Simulation summary

When B1 columbium carbide (-1% biaxial strain in the (110) plane) is calculated with HSE, the volume is 11 Å³ per atom. As measured, unstrained NbC (Fm-3m) has a volume of 11.16 Å³/atom (diffraction). We ran LDA on Sc3IrGa2AlGe2 (Amm2) (remark: doubtful: it includes the strain energy of another functional's geometry) and found that its energy of formation is -0.9 eV per atom. We ran MS-B86bl on LiRhNiIn (F-43m) and found that its density of states within about 0.2 eV of the Fermi level is 0.407 states/eV per atom and its mean Fermi velocity is 5.332 10⁵ m/s. When Pt2BrCl5I2 (Cm) is calculated with PET-OMAD-S+D3(BJ) (machine-learned potential), the volume is 23 Å³ per atom. We ran PET-OMat-S (machine-learned potential) on MgAu2Se4 (I41/a) and found that its energy of formation is -0.4 eV per atom. We ran r²SCAN on H4PbNCl3 (R3) (at 8 GPa) and found that its lattice constant a is 6.954 Å, its lattice constant c is 10.42 Å, its density is 3.785 g/cm³, its mean distance to the nearest neighbour is 1.549 Å, its shortest distance from N to its first shell of neighbours is 1.019 Å and its longest distance from N to its first shell of neighbours is 1.031 Å. We ran GGA-PBEsol on CaTl2I4 (C2/m) (-3.6% uniaxial strain along [010]) and found that its static permittivity is 11. When Cd2Zn2SSe3 (Amm2) is calculated with GGA-PBEsol (remark: doubtful), the mean electronic relative permittivity is 7.430 and the long-wavelength refractive index (mean over directions) is 2.726.